Calculated properties

| compound | space group | method | result | experiment |
|---|---|---|---|---|
| Bi$_{2}$O$_{2}$Se | I4/mmm, #139 | r2SCAN | theoretical density 9.43 g/cm³; energy above the convex hull of competing phases -49 meV/atom; E$_{coh}$ 3.60 eV/atom | - |
| Nb$_{3}$Au$_{2}$ | I4/mmm, #139 | r2SCAN | volume per atom 17.7 A^3/atom | volume = 17.34 Å³/atom (diffraction) |